1. high-temperature tetragonal NiLa₂O₄, +5.4% [100]/[001] shear strain: r2SCAN (remark: not the ground state) D(E) averaged from about 0.2 eV below to about 0.2 eV above E_F 0.034 states/eV per atom, largest atomic spin magnetic moment 1.658 μB, strain energy 8.951 meV per atom, shearing stress (τ) 3.959 GPa [experiment: unstrained NiLa2O4 (P42/ncm): ordered moment = 1.7 μB (for Ni, roughly)]